First-principles data

Q: What does SevenNet-0 (machine-learned potential) give for Ni2Al in Fd-3m?
A: The volume is 12 Å³/atom.

Task: estimate the r2SCAN+SOC result for TiZrV2Si2 in I4mm.
Answer: formation energy -0.7 eV/atom

Q: What does GFN1-xTB (tight binding) give for Ga5AlP4As2 in P3m1 (-2% uniaxial strain along [11-20])?
A: The lowest optical phonon at the zone centre (negative if imaginary) is 32.82 cm⁻¹.

Task: estimate the DFT-PBEsol result for cubic perovskite CsCaBr$_3$ in Pm$\bar{3}$m (ε_[001] = -0.5%, uniaxial).
Answer: energy relative to the unstrained cell 0.162 meV/atom and uniaxial stress, positive in tension -0.244 GPa

Q: What does mBEEF give for MoHgInF6 in P312 (on the lattice of MoZnInF6)?
A: The largest spin moment on one atom is 2.602 μB.

Task: estimate the HSEsol result for Mo5 Ti3 in C2.
Answer: volume 15 Å³/atom

Q: What does DFT-r2SCAN give for Ga1 Ru2 V1 in P4/mmm?
A: The formation energy is -0.5 eV/atom.

Task: estimate the DFT-PBEsol result for ordered Mg$_{0.2}$Zn$_{0.8}$O in I$\bar{4}$.
Answer: formation energy -1.7 eV/atom

Task: estimate the PBEsol+DMFT result for Br5 Cs2 Mo1 O1 in I4mm.
Answer: theoretical band gap 0.8 eV

Task: estimate the DFT-PBEsol result for Fe1 Pt5 in Cmmm (remark: without LO-TO splitting).
Answer: highest zone-center phonon 204 cm-1

Q: What does GW (G0W0@r2SCAN) give for Ga2AlP3 in Cmc21?
A: The theoretical band gap is 2.4 eV.

Q: What does DFT-HSE06 give for Br2 Cd1 F1 Tl1 in P2$_1$/m (+0.5% (001) biaxial strain)?
A: The theoretical smallest direct gap is 4.253 eV.

Task: estimate the GFN1-xTB (tight binding) result for Ga5P4Sb in R3m.
Answer: bulk modulus 66 GPa

Q: What does DFT-PBEsol give for PbSe2 in Pa-3 (+1.2% biaxial strain in the (111) plane)?
A: The volume is 31 Å³/atom.

Q: What does Stillinger-Weber (force field) give for ordered HgSe$_{0.75}$Te$_{0.25}$ in Pmm2?
A: The bulk modulus is 49 GPa.

Task: estimate the DFT-PBEsol result for Mg2Zn3Te5 in I-4m2 (+0.75% uniaxial strain along [110]).
Answer: lowest optical phonon at the zone centre (negative if imaginary) 31.51 cm⁻¹, mean electronic relative permittivity 7.519 and long-wavelength refractive index (mean over directions) 2.742

Task: estimate the WC result for Br2 Hg1 O2 Sr2 in C2/m.
Answer: shear modulus (Hill average) 17.76 GPa, Young's modulus (Hill average) 47.45 GPa, Poisson's ratio (Hill average) 0.336, longitudinal speed of sound in a polycrystal 3.488 km/s and transverse speed of sound in a polycrystal 1.734 km/s

Task: estimate the DFT-PBEsol result for Nb1 V1 in Cmmm.
Answer: density of states within about 0.2 eV of the Fermi level 1.539 states/eV per atom, mean Fermi velocity 4.155 10⁵ m/s, shear modulus (Hill average) 28.76 GPa, Young's modulus (Hill average) 82.01 GPa, Poisson's ratio (Hill average) 0.426 and longitudinal speed of sound in a polycrystal 5.338 km/s
Measurements on Nb1 V1 (alloy, Im-3m) find a shear modulus of 39.7 GPa (Hill average of constants from in-situ neutron diffraction), a Young's modulus of 109.7 GPa (Hill average of constants from in-situ neutron diffraction) and a Poisson's ratio of 0.381 (Hill average of constants from in-situ neutron diffraction).

Q: What does r2SCAN+D3(BJ) give for Br1 I1 in Cmcm (at the lattice parameters of ICl)?
A: The theoretical smallest direct gap is 1.747 eV.

Task: estimate the DFT (LDA) result for Mo2 Nb1 Pt1 Se8 in Pmm2.
Answer: theoretical band gap 0.0 eV

Q: What does DFT-PBEsol give for Al6 As1 B1 P6 in R3m?
A: The hole mass (harmonic mean over directions) is 0.376 m_e, the shear modulus (Hill average) is 45.81 GPa, the Young's modulus (Hill average) is 117.2 GPa, the elastic constant C11 is 149.5 GPa and the elastic constant C12 is 57.19 GPa.

Q: What does DFT-PBEsol give for Ce1 Pd2 Sb2 Zr1 in C2/m (ε_[11$\bar{2}$0] = -1.5%, uniaxial)?
A: The lattice constant a is 7.933 Å, the lattice constant b is 4.487 Å, the lattice constant c is 7.090 Å, the density is 9.050 g/cm³, the mean distance to the nearest neighbour is 2.785 Å and the shortest distance from Pd to its first shell of neighbours is 2.664 Å.

Task: estimate the DFT-r2SCAN result for Mg2 S3 Sr1 in P$\bar{3}$m1.
Answer: elastic Debye temperature 443.2 K

Q: What does DFT (LDA) give for α-RuP4 in P21/c?
A: The volume is 15 Å³/atom.
Experiment gives RuP4 (P-1) a volume of 15.44 Å³/atom (diffraction).

Task: estimate the SevenNet-0 (machine-learned potential) result for CoPt8 in I4/mmm (-0.75% biaxial strain in the (001) plane) (remark: without LO-TO splitting).
Answer: highest zone-center phonon 153 cm-1

Q: What does PBEsol+D3(BJ) give for C1 N2 Si1 in Pmn2$_1$?
A: The mean electronic relative permittivity is 5.583 and the long-wavelength refractive index (mean over directions) is 2.363.

Task: estimate the PET-OMat-S (machine-learned potential) result for Al1 Co3 Mn2 in Cmmm (remark: without LO-TO splitting).
Answer: highest zone-center phonon 360 cm-1

Task: estimate the PBEsol+DMFT result for Si1 Ti1 in P4/mmm.
Answer: largest lasting moment of a d shell in the paramagnet 0.097 μB, largest instantaneous moment of a d shell 1.614 μB and mass enhancement of the quasiparticles 1.132

Q: What does DFT-r2SCAN give for CaPr2S3 in P-3m1?
A: The formation energy is -2.5 eV/atom.

Q: What does DFT-r2SCAN give for Br1 F2 K3 in Immm?
A: The lattice constant a is 4.310 Å, the lattice constant b is 5.237 Å, the lattice constant c is 13.40 Å, the density is 2.582 g/cm³, the mean distance to the nearest neighbour is 2.702 Å and the mean distance from Br to its 8 nearest neighbours is 3.433 Å.

Q: What does HSE03 give for ordered Pd$_4$Sn$_{0.5}$Ge$_{0.5}$ in C2/m?
A: The density of states within about 0.2 eV of the Fermi level is 0.318 states/eV per atom.

Q: What does PET-MAD-S 1.6 (machine-learned potential) give for C1 La1 Ni2 P1 in Cmcm (at the lattice parameters of LaNi$_2$PN)?
A: The lowest optical phonon at the zone centre (negative if imaginary) is 102.6 cm⁻¹.